Task: estimate the WC result for the (10-10) surface of wurtzite InN (P63mc) (12.4 Å film) (remark: doubtful: it includes the strain energy of another functional's geometry).
Answer: surface energy σ 1.29 J/m²

Task: estimate the DFT (LDA) result for In2Ge2O7 (Fd-3m) (remark: doubtful: it includes the strain energy of another functional's geometry).
Answer: ΔEf -1.96 eV/atom

Task: estimate the DFT-PBEsol result for CrB-type ScSi(001) surface (10.9 Å thick).
Answer: surface energy σ 1.60 J/m²

Q: What does DFT-PBEsol give for monoclinic Cu2GeS3(010) surface (Cc) (5.6 Å thick)?
A: The surface energy σ is 0.47 J/m².

Q: What does SevenNet-l3i5+D3(BJ) (machine-learned potential) give for the (100) surface plane of barium tantalum oxide BaTa2O6 (Pbam) (6.1 Å thick)?
A: The surface energy σ is 1.01 J/m².

Task: estimate the HSEsol result for CsKPtCl3Br3(11-20) surface (R3m) (15.0 Å thick).
Answer: ionization energy 7.53 eV

Q: What does DFT-PBEsol give for Mg3Zn2CdS3Se3 (P31m)?
A: The total (electronic + ionic) dielectric constant is 8.5.

Q: What does DFT-PBE give for the (001) surface of γ-TeO2 (P212121) (17.6 Å film)?
A: The mean nearest-neighbour distance is 1.892 Å, the distance between the top and bottom atomic planes of the slab is 17.32 Å and the min. internuclear distance is 1.815 Å.

Q: What does DFT (LDA) give for the (10-10) surface plane of indium scandium oxide InScO3 (P6_3/mmc) (12.0 Å thick)?
A: The ionization energy is 5.80 eV.

Task: estimate the SevenNet-0 (machine-learned potential) result for the (010) surface plane of titanium molybdenum silicide TiMoSi2 (P2_1/m) (6.0 Å thick).
Answer: surface energy σ 1.62 J/m²

Q: What does DFT-PBEsol give for Lu2Pd2In (P4/mbm)?
A: The unit cell dimension a is 7.543 Å, the c is 3.574 Å, the D_calc is 11.07 g/cc, the mean nearest-neighbour distance is 2.806 Å and the min. internuclear distance is 2.752 Å.

Task: estimate the DFT-r2SCAN result for hexagonal GeSb2Te4(10-11) surface (R-3m) (3.7 Å thick) (remark: doubtful).
Answer: mean density of states in a window of roughly ±0.2 eV centred on EF 0.465 states/eV per atom

Task: estimate the DFT-r2SCAN result for Hg_Na in NaIO2F2 (Cmcm) (1 of 4 replaced).
Answer: unit cell dimension a 7.090 Å, b lattice parameter 7.359 Å, c 7.492 Å, average distance from the dopant site to its 6 nearest neighbors 2.567 Å and relative change in mean atomic volume 6.402 %

Q: What does DFT (LDA) give for Hf3CN2 (Immm)?
A: The mean density of states in a window of roughly ±0.4 eV centred on EF is 0.247 states/eV per atom.

Q: What does DFT-PBE give for Ta4Si3C (Pm-3m)?
A: The mean density of states in a window of roughly ±0.4 eV centred on EF is 0.528 states/eV per atom, the GH is 89.43 GPa, the Hill-averaged Young's modulus is 230.6 GPa, the ω_max(Γ) of the simulation cell is 429.6 1/cm, the νH is 0.289 and the polycrystalline longitudinal elastic wave velocity vl is 5.263 km/s.

Q: What does DFT-PBEsol give for Va_Ta[0] in TaCr2 intermetallic (P6_3/mmc) (calculated in a cell of 36 atoms)?
A: The mean radial displacement of the defect's first coordination shell (positive outward) is -0.026 Å and the displacement d_max of the most displaced host atom is 0.088 Å.

Task: estimate the PBE+D3(BJ) result for a freestanding sheet of HfSSe (C2/m) (2 ML).
Answer: computed energy gap 0.51 eV

Task: estimate the DFT-PBEsol result for the (110) surface plane of NbW4 intermetallic (I4/mmm) (9.0 Å thick).
Answer: electron work function 4.77 eV

Q: What does DFT-PBEsol give for Y2O2Te (I4/mmm)?
A: The mean electronic dielectric constant ε∞ is 7.270 and the directionally averaged long-wavelength refractive index is 2.696.

Task: estimate the WC result for B2CS (R3m).
Answer: computed min. direct gap 2.803 eV

Task: estimate the DFT-r2SCAN result for O substituting for N (site 6 of 6) in In2Ga3AlN6 (P3m1) (1 in 24).
Answer: unit cell dimension a 3.285 Å, c 16.23 Å, average distance from the dopant site to its 4 nearest neighbors 2.060 Å and relative change in mean atomic volume 0.630 %

Task: estimate the vdW-DF-C09 result for TiSnGe4O12 (C2).
Answer: ΔEf -1.86 eV/atom

Task: estimate the PBE+rVV10L result for As substituting for S (site 1 of 2) in MoSeS (P-3m1) (1 in 12) (remark: doubtful: it includes the strain energy of another functional's geometry).
Answer: substitution energy E_sub 1.76 eV

Q: What does DFT-PBEsol give for Pd5PtGe3 (Amm2) (remark: doubtful: it includes the strain energy of another functional's geometry)?
A: The energy relative to the composition-weighted average of Pt2Ge and Pd2Ge in their P-62m forms is -15.35 meV/atom.

Q: What does DFT-r2SCAN give for Ge-III(001) surface (5.3 Å thick hydrogen-passivated film)?
A: The electron affinity is 3.26 eV.

Task: estimate the DFT-PBE result for the (001) surface plane of galena (PbS) (Fm-3m) (9.0 Å thick).
Answer: surface energy σ 0.23 J/m²

When TaGe2 (P6222) is measured, the volume is 15.79 Å³/atom (diffraction).
Task: estimate the MACE-MPA-0 (machine-learned potential) result for CrSi2-type TaGe2.
Answer: mean atomic volume 16.2 A^3/atom

Task: estimate the DFT-PBEsol result for Al4As2PSb (Pm).
Answer: harmonic mean of the directional hole effective masses 0.350 mₑ

In the lab, bulk CdZnSe2 (alloy, F-43m) shows a band gap of 2.1 eV (experimental value quoted from Adachi's 2009 compilation).
Task: estimate the PBE0@PBE result for the (11-20) surface plane of cadmium zinc selenide CdZnSe2 (P3m1) (6.3 Å thick).
Answer: computed min. direct gap 3.436 eV

Task: estimate the optB88-vdW result for a freestanding sheet of CdGeCl6 (remark: doubtful).
Answer: harmonic mean of the directional hole effective masses 2.360 mₑ

Task: estimate the DFT-PBEsol result for Ga3N2As (Imm2).
Answer: mean density of states in a window of roughly ±0.2 eV centred on EF 0.055 states/eV per atom

Task: estimate the PBEsol0 result for Va_Ge[0] in GeSi3C4 (P3m1) (calculated in a cell of 32 atoms) (remark: doubtful: the moment doesn't fit the electron count, so bands are partly filled on this k-mesh).
Answer: computed max. energy gap near EF 0.323 eV, computed occupied-unoccupied gap 0.000 eV, total spin moment per cell 1.496 μB and largest on-site spin moment 0.369 μB